r²SCAN predicts that Fe₃TlSe₃ in P6₃/m, #176 has a magnetic moment per atom of 1.00 μ_B/atom. PW91 predicts that NiFe in C2/m, #12 (+1.5% uniaxial strain along [010]) has a magnetic moment per atom of 1.60 μ_B/atom. When unstrained Fe0.5Ni0.5 (alloy, Fm-3m) is measured, the saturation moment per atom is 1.69 μB (experimental value quoted from Swartzendruber et al.). r²SCAN predicts that Zn₄V₂O₉ in P3̄c1, #165 has a magnetic moment per atom of 0.00 μ_B/atom. TPSS predicts that RuCo₃Si₄ in R3, #146 has a magnetic moment per atom of 0.13 μ_B/atom. rSCAN gives TiCo₂Ta in P4/mmm, #123 (remark: not the ground state) a magnetic moment per atom of 0.72 μ_B/atom. PBE predicts that Ge3CoP3 in P21 has a magnetic moment per atom of 0.00 μ_B/atom. LDA gives Fe₅Co₂Pt₂Pd in P4/mmm, #123 a magnetic moment per atom of 1.18 μ_B/atom. PBE predicts that NbVCo₆ in R3m, #160 has a magnetic moment per atom of 0.00 μ_B/atom.